Calculated properties

[RPBE] Mn₂Al₃Si₃O₁₁(OH)₃ [P2₁/m] (remark: in its own antiferromagnetic order): magnetic moment = 0.00 μB per atom
[PBE] cubic LaH₂: cell length a = 5.659 Å [experiment: a = 5.663 Å (fluorite)]
[B3LYP] β-YF₃: cell length a = 6.207 Å, unit-cell parameter b = 6.907 Å, c-axis lattice parameter = 4.799 Å [experiment: a = 6.367, b = 6.858, c = 4.393 Å (orthorhombic beta-YF3 type, 293 K, Pnma setting, X-ray diffraction, on the paper's own axes)]
[HSE06] B4 ZnO, at the r2SCAN geometry (remark: on the structure from r²SCAN, of the electrons alone, at long wavelengths): index of refraction = 1.93, refractive index anisotropy (Δn) = 0.0158 [experiment: refractive index 2 (zincite), size of the birefringence 0.016 (hexagonal, at 589 nm)]
[HSE06] rutile-type CoF₂: effective isotropic shear modulus μ = 30.8 GPa, Young's modulus (isotropic average) = 84.4 GPa, Poisson's ratio of a randomly oriented polycrystal = 0.370, elastic stiffness coefficient c11 = 116 GPa, elastic stiffness coefficient c12 = 106 GPa, elastic stiffness coefficient c13 = 86.2 GPa [experiment: shear modulus 37.71 GPa (rutile, 298 K, Hill average from single-crystal elastic constants, ultrasonic pulse), Poisson's ratio 0.347 (rutile, 298 K, Hill average from single-crystal elastic constants, ultrasonic pulse)]
[vdW-DF-cx] Ti₂InC MAX phase: E_f = -0.77 eV atom⁻¹
[HSEsol] FeSi-type CoSi: elastic stiffness coefficient c33 = 457 GPa, elastic stiffness coefficient c44 = 147 GPa, elastic stiffness coefficient c66 = 147 GPa [experiment: C44 115.9 GPa (single crystal, 300 K)]
[RPBE] Li3NiCoMnO6 [C2]: volume = 8.9 A^3/atom
[r2SCANh] cubic CaTiO₃: volume = 11.3 A^3/atom [experiment: CaTiO3 (Pnma): volume 11.18 Å³/atom (298 K, diffraction)]
[PET-MAD (a learned potential that was trained on r2SCAN), at its own relaxed structure and not DFT's] zinc-blende BP [F-43m]: volume = 11.7 A^3/atom [experiment: volume 11.77 Å³/atom (diffraction)]
[HISS] NaIn(TeO3)2 [Pbca], on the r2SCAN structure: computed smallest valence-to-conduction band separation at the same k-point = 4.96 eV
[rVV10] CeRu₄P₁₂ [Im3̄]: cell length a = 8.173 Å [experiment: a = 8.038 Å (filled skutterudite)]